Simulation summary

## orthorhombic NbTiMo2 [Cmmm, no. 65]
PET-OMAD-S (machine-learned potential) results
incompressibility: 185 GPa

## tetragonal HfGeO4 [I41md, no. 109]
DFT (PBEsol) results
formation energy from the elements: -2.63 eV per atom

## NaCl-type SrS, uniaxial strain ε = +0.5% along [001]
optB86b-vdW results
cell volume per atom: 27.2 Å³ per atom
experimental value: unstrained SrS (Fm-3m): volume = 27.14 Å³/atom (diffraction)

## B2 CoAl [Pm-3m, no. 221]
PW91 results
mean density of states in a window of roughly ±0.2 eV centred on E_F: 0.408 states/eV per atom
average electron speed at the Fermi level: 3.263 10⁵ m/s

## zinc-blende BP, at 20 GPa
DFT (PBEsol) results
ν_H: 0.194
aggregate compressional wave velocity V_P: 12.11 km/s
transverse acoustic velocity v_T in polycrystalline form: 7.464 km/s
elastic Debye temperature θ_D: 1121 K
experimental value: BP (F-43m) at ambient pressure: Poisson's ratio = 0.19; BP (sphalerite, F-43m) at ambient pressure: Debye temperature = 980 K (approximate, low-temperature form)

## tetragonal LiGaO2 [I41/amd, no. 141]
DFT (PBEsol) results
remark: without LO-TO splitting
ω_max(Γ): 573 cm⁻¹

## B1 LuS
DFT (r2SCAN) results
cell volume per atom: 19.2 Å³ per atom
experimental value: volume = 18.85 Å³/atom (diffraction)

## w-BN [P63mc], +2.25% shear strain between [11-20] and [0001]
WC results
m_h* (harmonic average over directions): 0.700 m_0

## wurtzite ZnO [P63mc], -0.75% biaxial strain in the (0001) plane
DFT (PBE) results
effective mass of electrons: 0.15 m_0
experimental value: unstrained ZnO (hexagonal (C6v), P63mc): electron mass = 0.28 m_e (single crystal)

## cubic LiAg2Si [Fm-3m, no. 225]
DFT (PBEsol) results
cell volume per atom: 14.7 Å³ per atom

## rock-salt ScN, at 3 GPa
DFT (LDA) results
mean density of states in a window of roughly ±0.2 eV centred on E_F: 0.035 states/eV per atom

## tetragonal NbRh [P4/mmm, no. 123]
PET-OMAD-S (machine-learned potential) results
elastic modulus C44: 95.50 GPa
ν_H: 0.345
aggregate compressional wave velocity V_P: 5.480 km/s
transverse acoustic velocity v_T in polycrystalline form: 2.667 km/s
elastic Debye temperature θ_D: 359.3 K

## tetragonal ordered Sc0.5In0.5N [P4/mmm, no. 123], [001]–[110] shear strain: +3.6%
DFT (PBEsol) results
incompressibility: 195 GPa

## cubic C [Fd-3m, no. 227], (001) biaxial strain, ε = +2%
DFT (PBEsol) results
elastic strain energy: 15.56 meV atom⁻¹
average in-plane normal stress (+ tensile, − compressive): 21.79 GPa

## tetragonal CdHg2S3 [I-4m2, no. 119]
DFT (PBEsol) results
frequency of the lowest Γ-point optical mode (negative values denote imaginary frequencies): 26.17 cm⁻¹

## KI [Fm-3m]
r2SCAN+D4 results
cell volume per atom: 43.9 Å³ per atom
experimental value: volume = 44.09 Å³/atom (diffraction)